We ran DFT-PBEsol on Ba4MgIn3 (No. 166) and found that its formation enthalpy is -0.34 eV/atom.

When InGa4Al2N7 (No. 160) is calculated with MACE-MPA-0 (machine-learned potential), the arithmetic mean of the Voigt and Reuss shear moduli is 90.93 GPa, the E_VRH is 229.6 GPa, the second-order elastic constant C11 is 315.5 GPa, the second-order elastic constant C12 is 98.34 GPa, the second-order elastic constant C13 is 68.12 GPa and the second-order elastic constant C33 is 348.9 GPa.

We ran mBEEF on GaAl5N5Sb (No. 156) and found that its electronic DOS in a window of about ±0.4 eV centered on the Fermi energy is 0.092 states/eV per atom.

We ran r²SCAN+D3(BJ) on C10H16N2O2 (No. 2) (at 1.5 GPa) and found that its unit-cell parameter a is 5.225 Å, its lattice constant b is 6.625 Å, its unit cell dimension c is 6.867 Å, its ρ is 1.487 g cm⁻³, its mean nearest-neighbour distance is 1.088 Å and its shortest C–neighbor distance in the first coordination shell is 1.080 Å. When C10H16N2O2 (P-1) is measured, a = 5.706, b = 6.76, c = 7.077 Å (single crystal, 150 K, single-crystal X-ray diffraction, on the paper's own axes).

We ran DFT-r2SCAN on Mg2CuInSe4 (No. 82) (at 6 GPa) and found that its CBM effective mass is 0.18 m₀.

We ran PET-OMat-S (machine-learned potential) on BaGe2 (No. 191) and found that its formation enthalpy is -0.50 eV/atom.

We ran DFT-PBEsol on NaHg2GaO4 (No. 121) and found that its ρ is 7.573 g cm⁻³, its mean nearest-neighbour distance is 2.018 Å, its unit-cell parameter a is 5.247 Å and its mean Hg-site bond distance (CN = 4) is 2.252 Å.

When Ir6NiRu (No. 65) (biaxially strained by +1.2% in the (001) plane) is calculated with MACE-MPA-0 (machine-learned potential), the mean atomic volume is 14.3 Å³/atom.

When VPd3 (No. 221) (+1.5% [001] uniaxial strain) is calculated with PET-OMat-S (machine-learned potential), the mean atomic volume is 14.9 Å³/atom. In experiments on unstrained VPd3 (I4/mmm), the volume is 14.34 Å³/atom (diffraction).

We ran AM05 on LaRuFeSi2 (I-4m2) (remark: doubtful: it includes the strain energy of another functional's geometry) and found that its formation enthalpy is -0.75 eV/atom.

When CuNiO2 (No. 12) (ferromagnetic alignment) is calculated with DFT-r2SCAN, the largest single-site spin moment (m_max) is 1.530 μ_B.

We ran DFT-r2SCAN on FeRhCu (P4/nmm) and found that its magnetic moment is 1.05 μ_B/atom.

When Sr10N4SeS3 (P1) (-2% biaxial strain in the (010) plane) is calculated with DFT-HSE06, the unit-cell parameter a is 7.274 Å, the lattice constant b is 7.462 Å, the unit cell dimension c is 9.275 Å, the ρ is 4.143 g cm⁻³, the mean nearest-neighbour distance is 2.622 Å and the shortest S–neighbor distance in the first coordination shell is 2.929 Å.

When Zr4TiTaN6 (No. 38) (biaxially strained by +1% in the (100) plane) is calculated with PET-MAD-S 1.6 (machine-learned potential), the strain-induced change in total energy is 4.210 meV/atom and the mean in-plane normal stress in the tension-positive convention is 5.649 GPa.

When scheelite-type BaMoO4 (I41/a) (+3% biaxial strain in the (001) plane, other dimensions held) is calculated with B3PW91, the calculated band gap is 5.98 eV. When unstrained BaMoO4 (I41/a) is measured, the band gap is 4.43 eV (Urbach fit of absorption edge).

When BaSr2Ti3O9 (No. 164) (+2.4% [11-20] uniaxial strain) is calculated with rigid-ion Morse (force field), the strain-induced change in total energy is 5.153 meV/atom and the σ_uniaxial (tensile > 0) is 5.506 GPa.

When RhAuCd2In2 (P4/mmm) is calculated with DFT-HSE06, the electronic DOS in a window of about ±0.4 eV centered on the Fermi energy is 0.395 states/eV per atom.

We ran DFT-HSE06 on Y2SiO5 (No. 62) and found that its calculated min. direct gap is 6.196 eV. Experimentally, Y2SiO5 (C2/c) has an optical gap of 6.69 eV (8 K).

We ran DFT (LDA) on BaPtIrSi2 (No. 119) (in the BaPtIrGe2 lattice) and found that its calculated band gap is 0.00 eV.

We ran PET-OMAD-S (machine-learned potential) on Ba2CuInO3S (No. 129) (under +1.5% shear between [110] and [001]) and found that its shear component of the stress tensor is 0.638 GPa.

When TiNb4Mo (No. 216) is calculated with DFT-HSE06, the calculated band gap is 0.00 eV.

When BaCeMn2O6 (No. 123) is calculated with DFT-PBEsol, the magnetic moment is 0.78 μ_B/atom.

We ran DFT (LDA) on BeNi2Si (No. 123) and found that its lowest zone-center optical phonon frequency (negative if imaginary) is 158.1 cm-1.

We ran TASK on CrO (No. 131) and found that its largest single-site spin moment (m_max) is 3.567 μ_B.

We ran v2-sregTM on C3H12AlN (No. 160) (remark: doubtful) and found that its orientationally averaged effective hole mass (harmonic average) is 3.585 m₀.

When CsCaSbCl6 (P312) (+1% biaxial strain in the (0001) plane) is calculated with HSE06+BSE, the median energy of optical transitions is 6.715 eV.

We ran HSE06+D3(BJ) on C3H6Cl6Si3 (No. 2) (at 0.5 GPa) and found that its calculated min. direct gap is 6.722 eV and its orientationally averaged effective hole mass (harmonic average) is 2.658 m₀.

We ran r²SCAN+SOC on Li6TaBiO8 (No. 42) and found that its CBM effective mass is 1.09 m₀.

We ran DFT (LDA) on FeGaAl (No. 47) and found that its formation enthalpy is -0.33 eV/atom.

We ran DFT-PBEsol on RaSiCl6 (No. 148) (remark: doubtful) and found that its orientationally averaged effective hole mass (harmonic average) is 2.208 m₀.

We ran rVV10 on ordered Hf0.2Ti0.8S2 (No. 164) (biaxially strained by -3% in the (0001) plane) and found that its electronic DOS in a window of about ±0.4 eV centered on the Fermi energy is 0.219 states/eV per atom.

When MoSi3C4 (No. 42) (Aem2-ordered) is calculated with DFT-r2SCAN, the ρ is 4.203 g cm⁻³, the mean nearest-neighbour distance is 1.918 Å, the unit-cell parameter a is 6.351 Å, the lattice constant b is 6.352 Å and the unit cell dimension c is 8.941 Å.